A sheet of GaS was studied in PBEsol, where its ionization potential (IP) equals 6.31 eV.
ilmenite-type manganese metagermanate (space group R-3) (ε_[0001] = -1.2%, uniaxial) was studied in HSE06, where its calculated bandgap equals 3.49 eV.
monoclinic GeSi2C2Sn (space group Cm) (ε_[010] = +1%, uniaxial) was studied in PBEsol, where its volume equals 15.2 Å³/atom.
A two-dimensional (2D) nanosheet of SnGeBi4Te8 was studied in PBE, where its nearest-neighbor distance averaged over all atoms equals 3.066 Å, its distance between the outermost atomic planes equals 11.20 Å, its unit cell dimension a equals 4.408 Å, its length of lattice vector b equals 7.650 Å and its ⟨dNN⟩ (Bi site, 6-fold coordination) equals 3.185 Å.
Within PBEsol, rhombohedral KBe2BO3F2 (space group R-3c) is found to have a static dielectric constant ε0 of 5.7.
Within PBE, tetragonal CuFeOTe (space group P4/nmm) is found to have a DOS within ~0.2 eV of EF of 0.894 states/eV per atom, a spin polarization near the Fermi level of -56.32 % and a highest spin moment of any atom of 3.096 μB.
Within PBEsol, monoclinic HfZr2TiN4 (space group P2/m) ((001) biaxial strain, ε∥ = +3.6%, ε⊥ = 0) is found to have a DOS within ~0.2 eV of EF of 0.403 states/eV per atom, an energy difference ΔE with respect to the unstrained lattice of 51.17 meV/atom and a mean in-plane stress σ∥ (positive = tensile) of 19.27 GPa.
Within PBE, tetragonal tin(II) bromide iodide (SnIBr) (space group P4/nmm) is found to have a heat of formation of -0.64 eV/atom.
Within LDA, NbZrGe2O8 (space group Pmm2) (remark: doubtful) is found to have a DOS within ~0.4 eV of EF of 0.198 states/eV per atom.
Within PBE+D3(BJ), cubic hafnium diselenide (HfSe2) (space group Pa-3) is found to have a volume of 23.4 Å³/atom.
Within PBE+D3(BJ), rhombohedral InSbTe3 (space group R3m) is found to have an isotropically averaged Drude plasma energy of 1.502 eV, a c-axis Drude plasma frequency of 1.551 eV, a ρ × λ (directional average) of 101.1 10⁻¹⁶ Ω m², a ρλ perpendicular to the c-axis of 102.2 10⁻¹⁶ Ω m² and a ρλ figure of merit for c-axis transport of 98.84 10⁻¹⁶ Ω m².
Measurements on SrCaSi (Pnma) find a = 8.108, b = 4.944, c = 9.17 Å (single crystal, single-crystal X-ray diffraction, on the paper's own axes). orthorhombic SrCaSi (space group Pnma) was studied in PBEsol, where its unit cell dimension a equals 7.979 Å, its length of lattice vector b equals 4.891 Å, its cell length c equals 9.017 Å, its density equals 2.941 g/cm3 and its nearest-neighbor distance averaged over all atoms equals 3.085 Å.
trigonal HfTaCN (space group P3m1) (ordered, space group P3m1, 62% unlike pairs) was studied in PBEsol, where its DOS within ~0.4 eV of EF equals 0.578 states/eV per atom and its total energy with respect to the P3m1 configuration with 25% unlike-atom pairs equals -6.638 meV/atom.
When unstrained SiO2 (P3221) is measured, the volume is 12.58 Å³/atom (298 K, diffraction). Within PBE, monoclinic silica (SiO2) (space group C2) (biaxially strained by -2% in the (001) plane) is found to have a volume of 17.1 Å³/atom.
TiNbCSi (space group R3m) was studied in MS2, where its volume equals 13.5 Å³/atom.
rhombohedral Co2AgCu2 (space group R-3m) (biaxially strained by +1.2% in the (0001) plane) was studied in PW91, where its DOS within ~0.2 eV of EF equals 0.571 states/eV per atom, its spin polarization near the Fermi level equals -47.89 % and its highest spin moment of any atom equals 1.700 μB.